Compound & Space group & System & Theory & Remark & Result & measured \\
\hline
Ti$_{2}$CGe MAX phase & - & +1.5% uniaxial strain along [0001] & r2SCAN meta-GGA & doubtful & density of states within about 0.2 eV of the Fermi level 0.393 states/eV per atom & - \\
Ag & Fm-3m & - & DFT (PBEsol) & - & elastic constant C44 53.58 GPa; Drude plasma energy (mean over directions) 9.194 eV; resistivity times mean free path, ρλ (mean over directions) 8.367 10⁻¹⁶ Ω m²; Poisson's ratio (Hill average) 0.366; longitudinal speed of sound in a polycrystal 3.929 km/s; transverse speed of sound in a polycrystal 1.809 km/s & C44 46.12 GPa (single crystal, 293 K, adiabatic), plasma energy 9.01 eV (Drude fit by eye to infrared optical constants), Poisson's ratio 0.38 (298 K), longitudinal speed of sound 3.65 km/s (isotropic), transverse speed of sound 1.61 km/s (polycrystal, 295 K) \\
AlScYN$_{3}$ & P3m1 & -3% biaxial strain in the (0001) plane & r2SCAN meta-GGA & - & energy relative to the unstrained cell 33.12 meV/atom; mean in-plane stress, positive in tension -15.88 GPa & - \\
CuAgI2 & P-4m2 & - & PET-OMAD-S (machine-learned potential) & doubtful: the cell and its end members may not have kept one structure & energy of mixing from CuI and AgI in the F-43m structure 7.100 meV/atom & - \\
MoTi & Cmmm & - & DFT (PBE) & - & density of states within about 0.2 eV of the Fermi level 1.228 states/eV per atom; mean Fermi velocity 4.355 10⁵ m/s & - \\
SnGeSi4 & I-4m2 & +1.5% biaxial strain in the (001) plane & DFT (PBEsol) & doubtful: the gap is so narrow that the bands may be crossed or inverted & computed smallest direct gap 0.128 eV & - \\
VInBa$_{2}$O$_{6}$ & Fm$\bar{3}$m & on the lattice of Ba2InTaO6 & HSEsol & - & computed band gap 2.87 eV & - \\
wurtzite GaN & P63mc & -2% biaxial strain in the (0001) plane & GW (G0W0@PBEsol) & - & computed smallest direct gap 3.248 eV & unstrained GaN (hexagonal, P63mc): band gap 3.4 eV \\
PbZnSe2 & P-4m2 & on the lattice of CdZnSe2 & DFT (PBEsol) & without LO-TO splitting & highest zone-center phonon frequency 267 cm-1 & - \\
6H-SiC & P63mc & -0.8% uniaxial strain along [0001] & MEAM (force field) & - & energy relative to the unstrained cell 1.019 meV/atom; uniaxial stress, positive in tension -3.948 GPa & - \\
W$_{2}$TaTi & Cmm2 & - & PET-OMat-S (machine-learned potential) & - & lowest optical phonon at the zone centre (negative if imaginary) 67.71 cm⁻¹ & - \\
AlCuTi & F$\bar{4}$3m & - & r2SCAN meta-GGA & without LO-TO splitting & highest zone-center phonon frequency 313 cm-1 & - \\